compound & space group & case & functional & calculated energy gap [eV] & lab value \\
\hline
rhombohedral OICl & R-3 & - & DFT-PBEsol & 1.03 & - \\
h-MgO & P63/mmc & started as P63/mmc & DFT-PBEsol & 3.27 & MgO (Fm-3m): band gap 7.8 eV \\
trigonal SnCSi$_2$O$_8$ & P3m1 & - & PBE0@PBE & 5.47 & - \\
Hf2Se3S & - & sheet, -0.8% uniaxial strain along a shortest lattice vector & revTPSS & 0.49 & - \\
AgAsS2 & R-3m & - & HSE06@PBE & 0.93 & AgAsS2 (C2/c): band gap 1.95 eV (powder, diffuse reflectance absorption edge) \\
1T-SnSe$_2$ & - & +1.5% [1-100] uniaxial strain & GW (G₀W₀@PBE) & 0.62 & SnSe2 (P-3m1): band gap 1.03 eV (n-type) \\
tetragonal TbTe$_2$ & P4/nmm & ε$_{biax}$ = +0.75% in the (001) plane & DFT-PBEsol & 0.00 & - \\
tetragonal LaCo$_2$GeSi & I4mm & -2.25% equibiaxial strain in (110), other strain components zero & revPBE & 0.00 & - \\
Sn2S3Se & P3m1 & at 1 GPa & PBE0@PBE & 1.94 & - \\
rock-salt LiCl & Fm-3m & at a pressure of 1.5 GPa & revPBE+D3(BJ) & 7.02 & LiCl (NaCl structure, Fm-3m) at ambient pressure: band gap 9.5 eV (approximate value) \\
GeSe & - & 2D form & hybrid DFT (HSE06) & 1.54 & - \\
Zn3SSeTe & P3m1 & - & DFT-PBEsol & 0.25 & - \\
RbI & Fm-3m & on the lattice of KI & GW (G₀W₀@LDA) & 6.08 & unstrained RbI (rock salt, Fm-3m): band gap 6.3 eV (mostly low-temperature values) \\
cubic perovskite BaZrO$_3$ & - & - & LAK & 3.79 & band gap 5.3 eV (cubic perovskite) \\
hexagonal PbHgS$_2$ & P-6m2 & - & hybrid DFT (HSE06) & 0.00 & - \\
W3ZrGeSi7 & I4mm & - & DFT (r2SCAN) & 0.00 & - \\